ordered Hg0.25Zn0.75S (space group Pm, no. 6), S_i⁰, 32-site supercell by r2SCAN meta-GGA => computed largest energy gap near the Fermi level 1.396 eV, computed electronic gap between occupied and empty levels 1.396 eV
HgCd3Mg2S6 (space group Cm, no. 8), Vac_S⁰ (next to 2 Cd, 1 Hg and 1 Mg), 36-site supercell by HSE06 hybrid DFT => computed largest energy gap near the Fermi level 2.683 eV, computed electronic gap between occupied and empty levels 2.683 eV
Ba3SiO5 (tribarium silicate) (space group I4/mcm, no. 140), Sr_Ba (8-fold site), substituted fraction x = 1/12 by DD-r2SCANH => computed largest energy gap near the Fermi level 6.231 eV, computed electronic gap between occupied and empty levels 6.231 eV
Bi2Sr2O5 (space group P2_1/m, no. 11) by HSE06 hybrid DFT => computed largest energy gap near the Fermi level 3.265 eV, computed electronic gap between occupied and empty levels 3.265 eV
In7GaSe6S2 (space group P1), neutral Ga-on-In antisite (site 6 of 7), 32-atom cell by HSE06+D3(BJ) => computed largest energy gap near the Fermi level 1.226 eV, computed electronic gap between occupied and empty levels 1.226 eV
Pb2SeO4F2 (space group C2/c, no. 15), P_O (site 1 of 2), substituted fraction x = 1/16 by HSE06 hybrid DFT => computed largest energy gap near the Fermi level 1.985 eV, computed electronic gap between occupied and empty levels 1.985 eV, total spin magnetic moment of the cell 1 Bohr magnetons, maximum site-projected spin moment 0.459 Bohr magnetons
Li2PdTeO6 (space group R3) by DFT (PBEsol) => computed largest energy gap near the Fermi level 1.978 eV, computed electronic gap between occupied and empty levels 1.978 eV
Ag2O3 (disilver trioxide) (space group Fdd2, no. 43), Al_Ag, substituted fraction x = 1/12 by DD-RSH-CAM => computed largest energy gap near the Fermi level 1.615 eV, computed electronic gap between occupied and empty levels 1.615 eV
ordered Cd0.2Zn0.8O (space group I-4m2, no. 119), Cu_Zn (site 1 of 2), substituted fraction x = 1/20 by DD-r2SCANH => computed largest energy gap near the Fermi level 2.265 eV, computed electronic gap between occupied and empty levels 2.265 eV, total spin magnetic moment of the cell 1 Bohr magnetons, maximum site-projected spin moment 0.792 Bohr magnetons
Ba2SrSeO6 (space group Fm-3m), P substituting for O, 1 in 24 by DD-r2SCANH (remark: doubtful: the run may have ended in a false, metastable or unconverged electronic or spin state) => computed largest energy gap near the Fermi level 2.797 eV, computed electronic gap between occupied and empty levels 0.000 eV, maximum site-projected spin moment 0.402 Bohr magnetons
ordered Hf0.75Zr0.25O2 (space group I-42m, no. 121), Nb_Hf (site 2 of 2), substituted fraction x = 1/12 by DD-RSH-CAM => computed largest energy gap near the Fermi level 3.191 eV, computed electronic gap between occupied and empty levels 3.007 eV, total spin magnetic moment of the cell 1 Bohr magnetons
Ga2SrS2Se2 (space group Cccm, no. 66) by MS1 => computed largest energy gap near the Fermi level 2.654 eV, computed electronic gap between occupied and empty levels 2.654 eV
Ga6As5Sb (space group Pmm2, no. 25), Sb_As⁰ (site 2 of 3), 24-site supercell by HSE06 hybrid DFT => computed largest energy gap near the Fermi level 0.987 eV, computed electronic gap between occupied and empty levels 0.987 eV
Bi2Mg2NaK (space group P4mm, no. 99), Vac_K⁰, 24-site supercell by HSE06 hybrid DFT => computed largest energy gap near the Fermi level 0.672 eV, computed electronic gap between occupied and empty levels 0.000 eV
wurtzite-derived beryllium silicon nitride, Pd_Be, substituted fraction x = 1/8 by PBEsol0 => computed largest energy gap near the Fermi level 2.950 eV, computed electronic gap between occupied and empty levels 2.351 eV, total spin magnetic moment of the cell 2 Bohr magnetons, maximum site-projected spin moment 1.025 Bohr magnetons
LiSc2RuO6 (space group P21/c), neutral O vacancy (site 2 of 3), 40-atom cell by HSE06 hybrid DFT (remark: not the ground state) => computed largest energy gap near the Fermi level 1.097 eV, computed electronic gap between occupied and empty levels 1.097 eV, total spin magnetic moment of the cell 10 Bohr magnetons, maximum site-projected spin moment 1.860 Bohr magnetons
CsMg2Zn2As3 (space group Pmmm), Au substituting for Zn, 1 in 8 by TASK => computed largest energy gap near the Fermi level 1.794 eV, computed electronic gap between occupied and empty levels 0.000 eV
scheelite-type scandium orthovanadate (space group I4_1/a, no. 88) by RS-DDH => computed largest energy gap near the Fermi level 4.179 eV, computed electronic gap between occupied and empty levels 4.179 eV; vs measured: ScVO4 (I41/amd): optical gap 3.49 eV (77 K, lowest band of the luminescence excitation spectrum)
Ga2HgSe3Te (space group P1, no. 1) by DD-r2SCANH => computed largest energy gap near the Fermi level 1.820 eV, computed electronic gap between occupied and empty levels 1.820 eV
ordered Mg0.5Cd0.5Se (space group Pmc2_1, no. 26), Vac_Se⁰ (site 2 of 2), 32-site supercell by HSE06 hybrid DFT => computed largest energy gap near the Fermi level 2.676 eV, computed electronic gap between occupied and empty levels 2.676 eV
Ge7Si (space group Pm), P substituting for Ge (site 7 of 7), 1 in 28 by HSE06 hybrid DFT => computed largest energy gap near the Fermi level 0.397 eV, computed electronic gap between occupied and empty levels 0.000 eV
AgYS2 (space group P3m1, no. 156) by TASK => computed largest energy gap near the Fermi level 3.152 eV, computed electronic gap between occupied and empty levels 3.152 eV
B-niobia (space group C2/c, no. 15), Y_Nb, substituted fraction x = 1/8 by HSE06 hybrid DFT (remark: doubtful) => computed largest energy gap near the Fermi level 1.628 eV; vs measured: undoped Nb2O5 (phase not stated): band gap 3.41 eV
Zn5CdSeTe5 (space group P3m1, no. 156), Se_Te⁰ (site 3 of 5), 36-site supercell by DFT (PBEsol) => computed largest energy gap near the Fermi level 0.883 eV, computed electronic gap between occupied and empty levels 0.883 eV
In3GaAl2P6 (space group Pm), neutral P vacancy (site 2 of 6), 24-atom cell by RS-DDH (remark: doubtful: a missing or small moment may come from starting with too little spin, or none) => computed largest energy gap near the Fermi level 0.800 eV, computed electronic gap between occupied and empty levels 0.000 eV, total spin magnetic moment of the cell 0.000 Bohr magnetons, maximum site-projected spin moment 0.000 Bohr magnetons
AgLuFr2Br6 (space group I4/mmm, no. 139) by HSE06 hybrid DFT => computed largest energy gap near the Fermi level 4.281 eV, computed electronic gap between occupied and empty levels 4.281 eV
rhombohedral potassium niobium oxide by HSE06 hybrid DFT => computed largest energy gap near the Fermi level 3.683 eV, computed electronic gap between occupied and empty levels 3.683 eV
VTa2O6 (space group C2/m, no. 12) by r2SCAN+D3(BJ) => computed largest energy gap near the Fermi level 1.052 eV, computed electronic gap between occupied and empty levels 1.052 eV
LaTaN2O (space group Fmm2), As substituting for N (6-fold site), 1 in 16 by HSEsol => computed largest energy gap near the Fermi level 1.469 eV, computed electronic gap between occupied and empty levels 1.469 eV; vs measured: undoped LaTaN2O (perovskite): optical gap 2.0 eV (powder, from absorption onset wavelength, diffuse reflectance)
GeS2 (germanium(IV) sulfide) (space group P4_2/nmc, no. 137), Bi_Ge, substituted fraction x = 1/8 by PBEsol+D3 => computed largest energy gap near the Fermi level 0.964 eV, computed electronic gap between occupied and empty levels 0.000 eV; vs measured: undoped GeS2 (amorphous, glass): optical gap 3.2 eV (approximate)
NbTaSnO6 (space group Cm, no. 8), Vac_O⁰ (site 4 of 6), 27-site supercell by r2SCAN50 (remark: doubtful) => computed largest energy gap near the Fermi level 4.622 eV
In4Ga3N7 (space group Cm), As substituting for N (site 6 of 7), 1 in 21 by HSE06 hybrid DFT => computed largest energy gap near the Fermi level 0.373 eV, computed electronic gap between occupied and empty levels 0.373 eV